First-principles data

formula & symmetry & theory & result & observed \\
\hline
Mn2ZnSb2 & P42/nmc & r²SCAN+rVV10 & magnetization M 0.00 Bohr magnetons per atom & - \\
hexagonal lanthanum silver oxide (LaAgO$_2$) & P6$_3$/mmc, no. 194 & r²SCANh & magnetization M 0.00 Bohr magnetons per atom & - \\
cubic copper chromium selenide (CuCr$_2$Se$_4$) & Fd$\bar{3}$m, no. 227 & r²SCAN+rVV10 & maximum local moment m$_{max}$ 2.84 μB; spontaneous magnetization 0.44 T; modulus of the electron spin polarization P(E$_F$) 54 %; min(E$_{non}$-FM) − E$_{FM}$ 46 meV per magnetic atom & ordered moment 2.8079 μB (spinel, for Cr, 4.2 K, B site), saturation moment per atom 0.7243 μB (single crystal, saturation magnetization) \\
orthorhombic thallium gold sulfide (TlAuS) & Imma, no. 74 & r²SCAN+rVV10 & E$_{form}$ -0.11 eV/atom & - \\